Calculated properties

formula, space group, system, measured, method, remark, result
ordered PbS0.2Se0.2Te0.6, I4mm, uniaxial strain ∥ [001]: -1.6%, -, PBE, -, cell volume per atom 32.4 Å3/atom
CaPbZr2O6, Pmm2, -, -, LDA, -, softest optical mode frequency at q = 0 (negative if unstable) 32.74 cm^-1; mean electronic dielectric constant ε_∞ 5.193; long-wavelength refractive index n_∞ averaged over polarisation directions 2.279
ordered SnGe1.5Si0.5N4, Cm, uniaxial strain ∥ [001]: -2.4%, -, HSE06@PBE, -, calculated min. direct gap 2.469 eV
LuScAl2O6, Imm2, -, -, mBJ, doubtful, orientationally averaged effective hole mass (harmonic average) 1.732 m_0
ordered W0.5Mo0.5Te2, P-3m1, "+1.5% (0001) biaxial strain, out-of-plane dimension fixed", -, HSE06@PBE, -, calculated min. direct gap 1.328 eV
NbW, Cmmm, -, -, PBEsol, without LO-TO splitting, maximum zone-center phonon frequency (no LO-TO splitting) 236 cm^-1
TaSn2S3Se3, P3m1, P = 1.5 GPa, -, r2SCAN, -, density of states within about 0.2 eV of the Fermi energy 0.221 states/eV per atom
Ti8CN7, Cmmm, -, -, r2SCAN, -, largest C–ligand distance in the first coordination shell 2.125 angstrom
Sc4AlGaN6, C2/m, (001) in-plane biaxial strain of +1.6%, -, PBEsol, -, cell volume per atom 10.7 Å3/atom
MnFeNi2, Pmmm, -, -, MACE-MPA-0 (machine-learned potential), -, cell volume per atom 11.6 Å3/atom
Ga2S3, R-3c, (0001) in-plane biaxial strain of +3.6%, -, PBE, -, softest optical mode frequency at q = 0 (negative if unstable) 64.35 cm^-1
LiI, P63mc, -, "LiI (rock salt, Fm-3m): bulk modulus 17.08 GPa (single crystal, 295 K, isothermal, converted from adiabatic, ultrasonic pulse)", PET-OMAD-S (machine-learned potential), -, K_0 14 GPa
TiPt2NiSi4, Pm, +1% biaxial strain in the (010) plane, -, PBEsol, -, density of states within about 0.2 eV of the Fermi energy 0.592 states/eV per atom; E(ε) − E(0) 1.567 meV per atom; avg. in-plane stress (+ = tension) 1.709 GPa
LaGaO3, Imma, -, LaGaO3 (Pnma): band gap 4.4 eV, HSE06, -, calculated min. direct gap 5.023 eV
MgZn2Se3, P3m1, -, -, MACE-MPA-0+D3(BJ) (machine-learned potential), -, Voigt–Reuss–Hill shear modulus 20.67 GPa; E_Hill 55.47 GPa; second-order elastic constant C11 89.24 GPa; second-order elastic constant C12 48.43 GPa; second-order elastic constant C13 36.91 GPa; second-order elastic constant C33 104.0 GPa
ZrI4, C2/c, -, -, PBE+D3(BJ), -, cell volume per atom 39.3 Å3/atom